First-principles data

Hf6CuAuAl4 in I4/mmm by r2SCAN+rVV10 => DOS within ~0.4 eV of EF 0.652 states/eV per atom
Se₃S in P1, no. 1 by HSE06+D3 => a-axis lattice constant 5.037 angstrom, b-axis lattice constant 5.224 angstrom, cell parameter along the c axis 5.163 angstrom, crystal density 3.628 g/cm^3, average nearest-neighbor distance 2.200 angstrom
PdPtHf₄ in P4/mmm, no. 123, biaxially strained by +0.75% in the (001) plane by DFT-r2SCAN => theoretical band gap 0.00 eV
Ir₅Ta in C2/m, no. 12, constrained to the TaPt₅ lattice by SOGGA => DOS within ~0.2 eV of EF 0.921 states/eV per atom
ScLiSe₂ in P3m1, no. 156 by DFT-HSE06 => lowest q = 0 optical phonon frequency ν_opt (minus sign if imaginary) 111.3 cm⁻¹
LaAgO3 in Pm-3m by DFT-r2SCAN => mean atomic volume 13.4 Å³ per atom
GaInLi₂Y₄ in R-3m, no. 166 by DFT-PBEsol => formation energy -0.34 eV atom⁻¹
H₈Zn₃P₂O₁₂ in P2₁/c, no. 14 by CHGNet 0.3.0 (machine-learned potential) => mean atomic volume 9.6 Å³ per atom; vs lab value: H8Zn3P2O12 (Pnma): volume = 9.72 Å³/atom (diffraction)
SnGaYSi in P4/mmm, no. 123 by SG4 => DOS within ~0.2 eV of EF 0.405 states/eV per atom
PtHfGe in Pnma, no. 62 by HSE12s => theoretical band gap 0.00 eV
Al₂In₂P₃Sb in R3m, no. 160, biaxially strained by -1% in the (11-20) plane by MACE-MPA-0 (machine-learned potential) => mean atomic volume 25.1 Å³ per atom
AlCoRhMn in P4₂/mmc, no. 131 by DFT-r2SCAN => net magnetization 1.06 μ_B/atom
GaRuH₆ in R-3, no. 148 by DFT-HSE06 (remark: doubtful: it relaxed to a cell whose proportions differ from the given one's by over 8%) => Voigt–Reuss–Hill shear modulus 30.58 GPa, Young's modulus E in the Hill approximation 70.66 GPa, single-crystal elastic constant C11 72.43 GPa, single-crystal elastic constant C12 -1.66 GPa, single-crystal elastic constant C13 21.21 GPa, single-crystal elastic constant C33 91.78 GPa
InCu₄Mg₃ in I4/mmm, no. 139 by DFT-PBEsol => formation energy -0.08 eV atom⁻¹
CoTa in Pm-3m, no. 221, biaxially strained by -3% in the (001) plane by DFT-r2SCAN (remark: not the ground state) => net magnetization 0.92 μ_B/atom
Y₂Si₂O₇ in Fd-3m, no. 227 by revTPSS (remark: doubtful: it includes the strain energy of another functional's geometry) => formation energy -3.19 eV atom⁻¹
Al₃Ga₂NiLu₃ in P-62m, no. 189 by SCAN => DOS within ~0.2 eV of EF 0.253 states/eV per atom
AlBaGeF in P4/nmm, no. 129 by SG4 => theoretical band gap 0.00 eV
RhNi3Cu3Al in R3m by DFT-r2SCAN => crystal density 8.867 g/cm^3, average nearest-neighbor distance 2.415 angstrom, a-axis lattice constant 4.037 angstrom, cell parameter along the c axis 19.77 angstrom, average nearest-neighbor distance at the 14-coordinate Rh site 2.641 angstrom
Sb4GaN4As in I-4m2 by SCAN => theoretical band gap 0.00 eV
Zn5HgSSe5 in R3 by Stillinger-Weber (force field) => Voigt–Reuss–Hill shear modulus 29.12 GPa, Young's modulus E in the Hill approximation 77.09 GPa, single-crystal elastic constant C11 112.4 GPa, single-crystal elastic constant C12 54.00 GPa, single-crystal elastic constant C13 50.70 GPa, single-crystal elastic constant C33 120.9 GPa
GaIr₂Mn₂Ti₂Si in C222, no. 21, 120° spin-spiral state by BLYP => net magnetization 0.00 μ_B/atom
Ti4FeCo3 in I4/mmm, I4/mmm order with 50% unlike pairs by EAM (force field) => mean atomic volume 14.1 Å³ per atom
high-temperature V₃O₅, P = 5 GPa by DFT-PBEsol => mean atomic volume 9.7 Å³ per atom; vs lab value: V3O5 (C2/c) at ambient pressure: volume = 10.17 Å³/atom (diffraction)